DFT results

Compound	Symmetry	System	Theory	Result	experimental value
VCdMgO4	Cm, no. 8	-	optB88-vdW	total magnetic moment per atom 0.14 Bohr magnetons per atom	-
MgP2O6	P-31m	-	MS-PBEl	E_f -2.18 eV atom⁻¹	-
Na2ScSbS4	P2/m	-	revTPSS	CBM effective mass 0.86 m0	-
B4PAs2Sb	Pmm2	-	r2SCAN	E_f -0.04 eV atom⁻¹	-
MgZn3Se4	Pm	-	PBEsol+U	directionally averaged hole effective mass (harmonic mean) 0.364 m0	-
Ta2Sr2O7	Cmcm, no. 63	under 20 GPa	r2SCAN+SOC	mean atomic volume 12.2 A^3/atom	Ta2Sr2O7 (Cmc21) at ambient pressure: volume 13.84 Å³/atom (diffraction)
Li2GeMoN4	I-4, no. 82	-	PET-OMAD-S (machine-learned potential)	mean atomic volume 11.8 A^3/atom	-
ReTi2V9	Cmmm, no. 65	+3% equibiaxial strain in (010)	HSE06	calculated VBM–CBM gap 0.00 eV	-